Calculations on RbCdP (P63/mmc) with HSEsol yield a formation energy from the elements of -0.4 eV per atom.
With r²SCAN, we obtain for LiTaMoO6 (Cm) a formation energy from the elements of -2.5 eV per atom.
Calculations on Ta2WB4 (Immm) with GGA-PBE yield a formation energy from the elements of -0.5 eV per atom.
With r2SCAN+rVV10, we obtain for ScSn2NbO6 (R3) a formation energy from the elements of -2.5 eV per atom.
With GGA-PBEsol, we obtain for KOH·2H2O (P4mm) a formation energy from the elements of -1.2 eV per atom. In experiments on KOH(H2O)2 (phase not stated), the formation enthalpy is -251.2 kcal/mol (298.15 K).
With r²SCAN, we obtain for RuGa2 (I4/mmm) a formation energy from the elements of -0.4 eV per atom. When RuGa2 (Fddd) is measured, the formation enthalpy is -123 kJ/mol, or -0.4249 eV/atom (powder, high-temperature direct synthesis calorimetry).
With r2SCAN+rVV10, we obtain for TcOCl2·2H2O (I222) a formation energy from the elements of -1.1 eV per atom.
With r2SCAN+rVV10, we obtain for NeTl2Ca3O4 (P-3m1) a formation energy from the elements of -2.2 eV per atom.
With r2SCAN+rVV10, we obtain for RbB(OH)4 (I-4) a formation energy from the elements of -1.7 eV per atom.
With r2SCAN+U, we obtain for CaMnTeO6 (P312) a formation energy from the elements of -2.1 eV per atom.
With GGA-PBE, we obtain for ScNi2Zn2Ge (P6/mmm) a formation energy from the elements of -0.4 eV per atom.
Calculations on NaMnF3 (Imma) with r²SCAN yield a formation energy from the elements of -2.9 eV per atom.